{"formula": "ordered Mg0.5Zn0.5O", "sg": "No. 31", "case": "uniaxial strain ∥ [010]: +3%, transverse dimensions constant", "xc": "DFT-PBE", "electron effective mass [electron masses]": 0.27}
{"formula": "Ca4PSbO", "sg": "No. 38", "case": "Amm2 configuration, 67% heteroatomic pairs", "xc": "DFT-r2SCAN", "electron effective mass [electron masses]": 0.28}
{"formula": "Na3SbS4", "sg": "No. 217", "case": "pressurized to 0.5 GPa", "xc": "PBEsol+D3(BJ)", "electron effective mass [electron masses]": 0.72}
{"formula": "AlScO3", "sg": "No. 12", "case": "-1.5% (001) biaxial strain", "xc": "DFT-PBEsol", "remark": "doubtful", "electron effective mass [electron masses]": 1.33}
{"formula": "ordered Ga0.75Al0.25P0.75As0.25", "sg": "No. 160", "case": "-4.5% (11-20) biaxial strain", "xc": "PW91", "electron effective mass [electron masses]": 0.35}
{"formula": "Zn6HgPbS8", "sg": "No. 156", "case": "constrained to the CdHgZn6S8 lattice", "xc": "DFT (LDA)", "electron effective mass [electron masses]": 0.94}
{"formula": "Sc2GaAlO6", "sg": "Cm", "case": "-0.75% uniaxial strain along [100]", "xc": "DFT-PBEsol", "electron effective mass [electron masses]": 0.57}
{"formula": "SnTiPb2O6", "sg": "No. 25", "case": "(001)-plane biaxial strain: +1.5%, cell clamped out of plane", "xc": "DFT (LDA)", "electron effective mass [electron masses]": 0.63}
{"formula": "27R-SiC", "xc": "DFT-PBEsol", "electron effective mass [electron masses]": 0.39, "measured": "SiC (phase not stated): electron mass 0.6 m_e"}
{"formula": "GeSn3S5Se3", "sg": "Pm", "case": "+1.6% biaxial strain in the (001) plane, other dimensions held", "xc": "DFT (LDA)", "remark": "doubtful", "electron effective mass [electron masses]": 0.13}
{"formula": "ordered Ga0.5Al0.5N", "sg": "No. 8", "case": "-2.4% (100) biaxial strain", "xc": "GLLB-SC", "electron effective mass [electron masses]": 0.26}
{"formula": "ordered Ba0.5Ca0.5HfO3", "sg": "No. 25", "xc": "DFT-r2SCAN", "electron effective mass [electron masses]": 0.62}
{"formula": "ordered GaSe0.25S0.75", "case": "ultrathin sheet, uniaxial strain εyy = -0.8%, y in-plane and ⊥ shortest lattice vector", "xc": "DFT-PBEsol", "electron effective mass [electron masses]": 0.23}
{"formula": "SnZnLi2Se4", "sg": "No. 82", "case": "+1% (001) biaxial strain", "xc": "GLLB-SC", "electron effective mass [electron masses]": 0.32}
{"formula": "CuLaOTe", "sg": "No. 129", "xc": "DFT-PBE", "electron effective mass [electron masses]": 0.47}
{"formula": "AlInO3", "sg": "No. 155", "case": "(0001)-plane biaxial strain: +1%, cell clamped out of plane", "xc": "PBE+D3(BJ)", "electron effective mass [electron masses]": 0.26}
{"formula": "Al6AsSb5", "sg": "No. 8", "xc": "DFT-PBEsol", "electron effective mass [electron masses]": 0.13}
{"formula": "Ca2ZrSnO6", "sg": "R3m", "xc": "DFT-PBEsol", "electron effective mass [electron masses]": 0.42}
{"formula": "ordered Ge0.125Si0.875C", "sg": "No. 156", "case": "-2.25% uniaxial strain parallel to [0001]", "xc": "DFT-PBE", "electron effective mass [electron masses]": 0.34}
{"formula": "orthorhombic PbCsBr3", "xc": "DFT-PBEsol", "electron effective mass [electron masses]": 0.60}
{"formula": "AlB3N2P2", "sg": "R3m", "xc": "LAK", "remark": "doubtful", "electron effective mass [electron masses]": 0.34}
{"formula": "defect chalcopyrite CdGa2Se4", "sg": "I-4", "xc": "PBE+D3(BJ)", "electron effective mass [electron masses]": 0.14, "measured": "electron mass 0.14 m_e (single crystal, 13 K, analysis of measured exciton spectra)"}
{"formula": "ordered MoS0.5Se1.5", "sg": "No. 44", "case": "(010)-plane biaxial strain: +2%, cell clamped out of plane", "xc": "DFT (LDA)", "electron effective mass [electron masses]": 0.62}
{"formula": "La4Ti3O12", "sg": "R-3", "xc": "DFT-PBEsol", "electron effective mass [electron masses]": 1.60}